With DFT (PBE), we obtain for calcium copper titanate in Im-3 a V/N of 10.4 Å³ per atom. In the lab, it shows a volume of 10.01 Å³/atom (diffraction). With r2SCAN meta-GGA, we obtain for aluminum phosphate in I-4 a V/N of 15.4 Å³ per atom. As measured, it has a volume of 12.94 Å³/atom (diffraction). With PET-OMat-S (machine-learned potential), we obtain for TlCsH2 in R-3m (remark: doubtful: it relaxed to a cell whose proportions differ from the given one's by over 8%) a V/N of 25.2 Å³ per atom. Calculations on Sn3P4 in P63/m with DFT-LDA yield a V/N of 27.9 Å³ per atom. With CHGNet 0.3.0 (machine-learned potential), we obtain for alpha-HFeO2 ((001) biaxial strain, ε = +0.75%) (remark: not the ground state) a V/N of 9.0 Å³ per atom. When unstrained HFeO2 (Pnma) is measured, the volume is 8.63 Å³/atom (273 K, diffraction). With DFT (PBEsol), we obtain for stishovite (silica) ([110] axis strained uniaxially by +3%) a V/N of 8.1 Å³ per atom. Measurements on unstrained SiO2 (P42/mnm) find a volume of 7.75 Å³/atom (diffraction). Calculations on Ga3AlN4 in Pm (+2.4% uniaxial strain along [010]) with GFN1-xTB (tight binding) yield a V/N of 13.0 Å³ per atom. Calculations on VMn in Pm-3m (-2% biaxial strain in the (001) plane) with DFT (PBEsol) yield a V/N of 11.1 Å³ per atom. Experiment gives unstrained VMn (Pm-3m) a volume of 12.19 Å³/atom (diffraction). Calculations on InPd2Sb in Pmma with PET-OMat-S (machine-learned potential) yield a V/N of 19.5 Å³ per atom. Calculations on CuAg in Pm-3m with DFT (PBEsol) yield a V/N of 14.0 Å³ per atom. Calculations on PtCu2 in P-3m1 with EAM (force field) yield a V/N of 12.4 Å³ per atom. Calculations on Mo2WTaSi8 in Cmm2 (pressure: 1.5 GPa) with r²SCAN+rVV10 yield a V/N of 13.5 Å³ per atom. Calculations on CoPdCu in P-3m1 with SevenNet-0 (machine-learned potential) yield a V/N of 13.0 Å³ per atom. With MACE-MPA-0 (machine-learned potential), we obtain for Al4Ni4Co3 in P3m1 a V/N of 12.1 Å³ per atom. With r2SCAN meta-GGA, we obtain for Pb3C2Ge in P63mc a V/N of 22.8 Å³ per atom. Calculations on ordered W0.75Mo0.25O3 in P4mm ((001) biaxial strain, ε = -0.8%) with PET-OMat-S (machine-learned potential) yield a V/N of 14.2 Å³ per atom. Calculations on SnGeSi4N8 in Pm ([001] axis strained uniaxially by +1.5%) with DFT (PBEsol) yield a V/N of 11.7 Å³ per atom. With DFT (PBE), we obtain for AlGaScN3 in I4mm ([110] axis strained uniaxially by +3%) a V/N of 10.2 Å³ per atom. Calculations on rock-salt TiN in Fm-3m (+1.5% uniaxial strain along [110]) with PET-OMAD-S (machine-learned potential) yield a V/N of 9.3 Å³ per atom. As measured, unstrained TiN (Fm-3m) has a volume of 9.49 Å³/atom (diffraction). With MACE-MPA-0+D3(BJ) (machine-learned potential), we obtain for AlSc2Ga3PN5 in P3 a V/N of 13.1 Å³ per atom. Calculations on Ga2CoZr6 in P-62m with DFT (PBEsol) yield a V/N of 19.2 Å³ per atom. With DFT (PBEsol), we obtain for Sc4InN5 in R-3m a V/N of 11.5 Å³ per atom. With DFT (PBE), we obtain for TaSi5C6 in R3 a V/N of 11.1 Å³ per atom. With MACE-MPA-0 (machine-learned potential), we obtain for NbW2CN2 in Pm a V/N of 11.2 Å³ per atom. With SevenNet-0 (machine-learned potential), we obtain for Sr2RuTaO6 in P4/mmm a V/N of 13.2 Å³ per atom. Calculations on In2GaAlN4 in P3m1 (P3m1 order with 40% unlike pairs) with PET-OMat-S (machine-learned potential) yield a V/N of 13.6 Å³ per atom. Calculations on BaSrHf2O6 in P4/mmm with r²SCAN+rVV10 yield a V/N of 14.0 Å³ per atom. With DFT (PBE), we obtain for ordered Ta0.2Nb0.8N in P-6m2 a V/N of 10.9 Å³ per atom. Calculations on rhombohedral lanthanum ferrite in R-3c ((0001) biaxial strain, ε = -4.5%) with CHGNet 0.3.0 (machine-learned potential) yield a V/N of 11.9 Å³ per atom. Measurements on unstrained LaFeO3 (Pnma) find a volume of 12.14 Å³/atom (275 K, diffraction). Calculations on anatase (titanium dioxide) with DFT (PBEsol) yield a V/N of 11.3 Å³ per atom. In the lab, TiO2 (I41/amd) shows a volume of 11.37 Å³/atom (298 K, diffraction). Calculations on Al2SnO5 in P-1 with DFT (PBE) yield a V/N of 11.0 Å³ per atom. Calculations on ordered CdSe0.25Te0.75 in I-42m with MACE-MPA-0 (machine-learned potential) yield a V/N of 35.0 Å³ per atom.